Simulation summary

SrAl2Si2 (P-3m1) | MACE-MPA-0 (machine-learned potential) | E$_{form}$: -0.30 eV atom⁻¹
In$_2$Al$_3$As$_5$ (#44), (100) surface plane, 8.3 Å film | MS2 | ionisation energy: 5.46 eV
orthorhombic lanthanum tantalate, (010) surface plane, 7.3 Å film | PBEsol | calculated energy gap: 3.20 eV
ZrTiS$_4$ (#11), (010) surface plane, 5.6 Å film | PBE | ionisation energy: 6.15 eV
ZrO2 (P42/nmc), Nb substituting for Zr, under -0.5% of biaxial strain in the (001) plane, 25% Nb | PBE | net magnetic moment of the simulation cell (spin only): 1 μB | largest atomic spin magnetic moment: 0.708 μB
diamond cubic Si (Fd-3m), Al substituting for Si, 6.25% Al | PBEsol | unit-cell parameter a: 5.470 Å | ⟨d⟩ from the doped site to its 4 NNs: 2.412 Å | change in cell volume per atom: 1.661 %
HfZrTi$_6$Si$_8$ (#65) | PBEsol | mass density: 5.442 g/cm3 | ⟨d$_{NN}$⟩: 2.629 Å | unit-cell parameter a: 7.355 Å | b-axis lattice constant: 8.484 Å | c: 7.644 Å | average distance from Hf to its 12 nearest neighbors: 2.793 Å
SnGe$_3$ (#156), neutral Sn vacancy defect (Vac$_\text{Sn}$) (next to 1 Ge and 3 Sn), 36-atom cell, Sn-rich | PET-OMat-S (machine-learned potential) | formation energy E$_f$: 0.04 eV
Mg2BiSb3O12 (Cmm2) | HSE03 (remark: doubtful: it includes the strain energy of another functional's geometry) | energy of mixing ΔE$_{mix}$ (reference states: MgBi$_2$O$_6$ and MgSb$_2$O$_6$, both in space group P42/mnm): 4.265 meV per atom
Hf$_4$N$_3$ (#139), (100) surface plane, 11.3 Å film | PBE | surface energy γ: 1.54 J/m²
Ga2AlP3 (P63mc), Se substituting for P (next to 3 Al and 1 Ga), 1 in 18 | PBE (remark: doubtful: it includes the strain energy of another functional's geometry) | energy of substitution: 0.69 eV
MgSiO3 (C2/m) | SevenNet-0+D3(BJ) (machine-learned potential) | volume per atom: 10.0 Å³/atom; vs experiment: MgSiO3 (Pbca): volume = 10.42 Å³/atom (diffraction)
IrPtGeSi (#11), (010) surface plane, 7.2 Å film | revPBE (remark: doubtful: it includes the strain energy of another functional's geometry) | surface energy γ: 1.65 J/m²
molybdenum diboride (#194), (10$\bar{1}$0) surface plane, 7.6 Å film | PBEsol | density of electronic states g(E) within roughly 0.2 eV on either side of the Fermi level: 0.341 states/eV per atom
MoWPt$_3$Au$_3$ (#107) | r2SCAN (remark: doubtful: it includes the strain energy of another functional's geometry) | E$_{form}$: 0.34 eV atom⁻¹
tantalum disulfide (#166), two-dimensional (2D) nanosheet, 1 layer | PBE+D3(BJ) | cleavage energy E$_{cl}$: 0.53 J/m²
Cs2ZrF6 (P-3m1) | SevenNet-0+D3(BJ) (machine-learned potential) | volume per atom: 20.1 Å³/atom; vs experiment: volume = 19.81 Å³/atom (diffraction)
TiTaCN (#160), (11$\bar{2}$0) surface plane, 7.7 Å film | PBE (remark: doubtful: it includes the strain energy of another functional's geometry) | surface energy γ: 3.08 J/m²
Mg$_2$Cd$_2$HgSSe$_4$ (#6) | r2SCAN | m$_e$*: 0.12 m₀
MgHfTiO$_5$ (#38) | PBEsol | volume per atom: 12.2 Å³/atom
W$_2$MoS$_5$Se, Br-for-S substitution (Br$_\text{S}$) (site 4 of 5) in a sheet, 1 in 15 | WC | net magnetic moment of the simulation cell (spin only): 1 μB | largest atomic spin magnetic moment: 0.352 μB
Au$_5$Sb (#155), neutral Au vacancy defect (Vac$_\text{Au}$) (next to 9 Au and 3 Sb), 24-atom cell | PBEsol | mean outward NN displacement Δr around the defect: -0.067 Å | maximum host-atom displacement: 0.285 Å
HfTiN$_2$ (#59), neutral Ti vacancy defect (Vac$_\text{Ti}$), 32-atom cell, from the pure elements | PW91 (remark: doubtful: it includes the strain energy of another functional's geometry) | formation energy E$_f$: 2.65 eV
BiSb3Se2Te4 (Cm) | PBE+D3(BJ) | unit-cell parameter a: 7.305 Å | b-axis lattice constant: 4.218 Å | c: 19.70 Å
beryllium telluride (#216), (110) surface plane, 9.9 Å film | PBEsol | electron affinity: 3.85 eV
W3MoS8 (P-6m2), Ta substituting for W (site 1 of 2), 11.1% Ta | PBE+D3(BJ) | unit-cell parameter a: 3.167 Å | c: 24.03 Å | ⟨d⟩ from the doped site to its 6 NNs: 2.438 Å | change in cell volume per atom: 0.172 %
zinc selenide, (110) surface plane, 8.1 Å film | PBE | ⟨d$_{NN}$⟩: 2.427 Å | extent of the slab's atomic coordinates along the surface normal: 6.448 Å | separation of the closest pair of atoms: 2.417 Å
WSiC$_2$ (#156), (11$\bar{2}$0) surface plane, 6.2 Å film | PET-OMat-S (machine-learned potential) | surface energy γ: 1.86 J/m²
ZrTi3SO7 (Cm) | SevenNet-0+D3(BJ) (machine-learned potential) (remark: doubtful: the cell and its end members may not have kept one structure) | energy of mixing ΔE$_{mix}$ (reference states: ZrTi$_3$O$_8$ and ZrTi$_3$S$_8$, both in space group Cm): 90.21 meV per atom
CsKBr$_2$ (#166), (11$\bar{2}$0) surface plane, 9.9 Å film | PBEsol | ionisation energy: 5.48 eV
indium (#139) | WC | density of electronic states g(E) within roughly 0.2 eV on either side of the Fermi level: 0.451 states/eV per atom | mean Fermi speed: 14.73 10⁵ m/s
SnSi$_3$O$_8$ (#12), Ge-for-Si substitution (Ge$_\text{Si}$) (site 1 of 2), 1 in 9 | MACE-MPA-0 (machine-learned potential) | energy of substitution: 2.95 eV